| formula | symmetry | case | method | result | observed |
|---|---|---|---|---|---|
| rhombohedral Mg4ZnO5 | #166 | copper substitutional on zinc, 1 in 4 | PBE | lattice parameter along the a axis 3.030 Å; c-axis lattice parameter 36.95 Å; average of the 6 shortest interatomic distances from the doping site 2.168 Å; change in cell volume per atom 0.006 % | - |
| AgCl | R-3m | S substituting for Cl, under -3% of biaxial strain in the (111) plane, 12.5% S | PBE | lattice parameter along the a axis 3.845 Å; c-axis lattice parameter 10.06 Å; average of the 6 shortest interatomic distances from the doping site 2.595 Å; change in cell volume per atom -0.840 % | - |
| trigonal Sn2GeSi | #156 | - | r²SCAN | lattice parameter along the a axis 4.277 Å; c-axis lattice parameter 14.15 Å | - |
| WMoS2Se2 | - | freestanding sheet | r²SCAN | lattice parameter along the a axis 3.249 Å; b lattice parameter 5.628 Å; thickness t measured between outermost atomic centres 3.216 Å | - |
| Y2GaAlO6 | R3 | In substituting for Y (site 1 of 2), 1 in 8 | PBEsol | lattice parameter along the a axis 5.260 Å; c-axis lattice parameter 14.29 Å; average of the 6 shortest interatomic distances from the doping site 2.225 Å; change in cell volume per atom -0.640 % | - |
| rhombohedral RuCu4Al10 | #166 | - | PBEsol | lattice parameter along the a axis 4.057 Å; c-axis lattice parameter 50.18 Å | - |
| 4H-SiC | P63mc | In substituting for Si (site 2 of 2), 1 in 16 | PBEsol | lattice parameter along the a axis 3.108 Å; c-axis lattice parameter 10.25 Å; average of the 4 shortest interatomic distances from the doping site 2.116 Å; change in cell volume per atom 2.951 % | - |
| half-Heusler YPtSb | - | - | PBE | lattice parameter along the a axis 6.619 Å; mass density 9.295 g/cm^3; average distance from each atom to its closest neighbor 2.866 Å; mean Pt–neighbor distance (8 nearest neighbors) 2.866 Å | a = 6.532 Å (powder) |
| AuSn2 | Pbca | Sb substituting for Sn (site 1 of 2), 1 in 16 | PBEsol | lattice parameter along the a axis 6.947 Å; b lattice parameter 7.025 Å; c-axis lattice parameter 11.82 Å; average of the 4 shortest interatomic distances from the doping site 2.822 Å; change in cell volume per atom 0.160 % | - |
| orthorhombic TaMo2ReS8 | #25 | - | r2SCAN+D3(BJ) | lattice parameter along the a axis 3.182 Å; b lattice parameter 12.36 Å; c-axis lattice parameter 5.512 Å | - |
| trigonal LiFeSSe | #156 | - | LDA | lattice parameter along the a axis 3.504 Å; c-axis lattice parameter 6.422 Å; mass density 4.227 g/cm^3; average distance from each atom to its closest neighbor 2.184 Å; mean Se–neighbor distance (4 nearest neighbors) 2.383 Å | - |
| elpasolite Cs2LiYCl6 | - | rubidium substitutional on cesium, 1 in 8 | r²SCAN | lattice parameter along the a axis 10.47 Å; average of the 12 shortest interatomic distances from the doping site 3.676 Å; change in cell volume per atom -0.507 % | - |